| Compound | Symmetry | Case | Theory | Remark | Calculated band gap [eV] | experiment |
|---|---|---|---|---|---|---|
| Al3AsSb2 | P3m1 | - | HSE12s | - | 1.1 | - |
| Mg2SiO4 | Fd-3m | +3% biaxial strain in the (110) plane, other dimensions held | CAM-B3LYP | - | 9.6 | unstrained Mg2SiO4 (forsterite, Pnma): band gap = 7.8 eV |
| AgAsSe2 | R3m | - | r²SCAN | - | 0.2 | AgAsSe2 (rocksalt (B1), Fm-3m): band gap = 0.9 eV |
| Ca2CoPtN2 | Pmmm | - | HSE | - | 0.0 | - |
| α-nitrogen (N) | - | under 1 GPa pressure | DD-RSH-CAM | - | 14.6 | N2 (Pa-3): optical gap = 8.5 eV (film, 6 K, VUV absorption) |
| NiCu2 | P-3m1 | +1.5% [11-20] uniaxial strain | HSE | - | 0.0 | - |
| In3As2Sb | Pmn21 | - | HSEsol | - | 0.0 | - |
| TiTa2Mo6 | P-31m | - | HSE12s+SOC | - | 0.0 | - |
| K2MgCdBi2 | P-4m2 | - | HSE | - | 0.5 | - |
| Pb3ZnSTe3 | R3m | lattice fixed to that of Pb3CdSTe3 | r2SCAN0 | doubtful: a control may not isolate what it is meant to, or may not be quite as described | 1.4 | - |
| BiSbIn2O6 | Pmn21 | - | DD-RSH-CAM+SOC | - | 3.5 | - |
| ScOCl | Pmmn | - | MS1 | - | 5.1 | - |